First-principles data

Formula  Symmetry  Case  experimental value  Method  Remark  Result
TiAgCoAl  P4mm  -  -  MACE-MPA-0 (machine-learned potential)  without LO-TO splitting  highest Γ-point phonon frequency 291 cm⁻¹
orthorhombic PbSr  Cmcm, no. 63  -  -  GGA-PBEsol  -  longest Sr bond length in the first coordination shell 3.998 Å
rhombohedral FeAgC2O6  R-3, no. 148  -3% [0001] uniaxial strain  -  PET-OMat-S (machine-learned potential)  not the ground state; without LO-TO splitting  highest Γ-point phonon frequency 1355 cm⁻¹
cubic SiGe7  P-43m, no. 215  +1.6% (111) biaxial strain, out-of-plane dimension fixed  -  GGA-PBEsol  -  elastic strain energy 6.233 meV/atom; average in-plane stress (tensile positive) 2.592 GPa
orthorhombic Cr4Nd2Si5  Ibam, no. 72  -  -  GGA-PBE  -  V/N 15.6 Å3/atom
trigonal VNb3C3Si  P3m1, no. 156  -  -  r²SCAN  -  unit-cell edge length a 3.134 Å; c lattice constant 22.53 Å; theoretical density 6.822 g/cm3; mean nearest-neighbour distance 2.226 Å; shortest center-to-vertex distance in the C coordination polyhedron 2.057 Å; longest C bond length in the first coordination shell 2.250 Å
In4SSe3Te2  -  freestanding sheet  -  GGA-PBEsol  -  calculated band gap 0.00 eV
ZnSnO2  P4mm  at 1.5 GPa  -  rev-vdW-DF2  -  average electron effective mass 0.50 mₑ
rock-salt calcium oxide  -  -  volume = 13.92 Å³/atom (298 K, diffraction)  SevenNet-0 (machine-learned potential)  -  V/N 14.2 Å3/atom
rhombohedral ZnCd4Mg2Se7  R3m, no. 160  +3% axial strain along [0001] at fixed cross-section  -  GGA-PBEsol  -  directional harmonic mean hole mass ⟨1/mh*⟩⁻¹ 0.282 mₑ; elastic strain energy 5.805 meV/atom; stress along the uniaxial loading direction (positive for tension) 2.479 GPa
rhombohedral Cd6Sb3As  R-3m, no. 166  -  -  HSEsol  -  calculated band gap 0.00 eV
tetragonal CdPb2SeTe2  I4mm, no. 107  -  -  r²SCAN  -  V/N 30.9 Å3/atom
10H-silicon carbide  P3m1, no. 156  +1.2% [1-100] uniaxial strain  -  PET-MAD-S 1.6 (machine-learned potential)  -  elastic strain energy 2.072 meV/atom; stress along the uniaxial loading direction (positive for tension) 5.194 GPa
orthorhombic calcium carbonate  Pnma, no. 62  +2.4% (001) biaxial strain, out-of-plane dimension fixed  -  GGA-PBE  -  elastic strain energy 6.509 meV/atom; average in-plane stress (tensile positive) 3.617 GPa
trigonal AlInAsSb  P3m1, no. 156  +0.75% equibiaxial strain in (10-10)  -  LDA  -  V/N 28.2 Å3/atom
Ru4SbP  P4mm  -  -  PET-OMat-S (machine-learned potential)  -  bulk modulus B0 191 GPa
hexagonal MnLiF3  P6322, no. 182  -  -  MACE-MPA-0 (machine-learned potential)  not the ground state  V/N 11.6 Å3/atom
Bi2MnTe4  -  freestanding sheet, under an in-plane biaxial strain of +3%  -  GGA-PBE  -  ionization potential 4.85 eV
ReMoS4  -  freestanding sheet, under an in-plane biaxial strain of +0.8%  -  WC  -  average DOS within approximately ±0.2 eV of the Fermi level 0.577 states/eV per atom
tetragonal yttrium oxychloride  P4/nmm, no. 129  -  -  LDA  -  static dielectric constant κ 14.9
CuInSe2  R3m  -1.5% biaxial strain in the (10-10) plane  unstrained CuInSe2 (I-42d): volume = 24.29 Å³/atom (diffraction)  MACE-MPA-0 (machine-learned potential)  -  V/N 24.8 Å3/atom
trigonal CSi2  P-3m1, no. 164  -  -  GFN1-xTB (tight binding)  -  V/N 16.0 Å3/atom
cubic Rh4PdNiS8  F-43m, no. 216  at 1.5 gigapascals  -  GGA-PBE  -  V/N 16.8 Å3/atom
rhombohedral lithium indium oxide  R-3m, no. 166  -  -  MACE-MPA-0 (machine-learned potential)  -  energy relative to the P4/mmm phase -306.1 meV/atom